formula	space group	measured	theory	remark	result
zinc blende copper(I) chloride	No. 216	volume 19.90 Å³/atom (diffraction)	PBE	-	average volume per atom 20.4 Å^3/atom
trigonal TiSiC2	No. 156	-	PBEsol	without LO-TO splitting	highest Γ-point phonon frequency 721 1/cm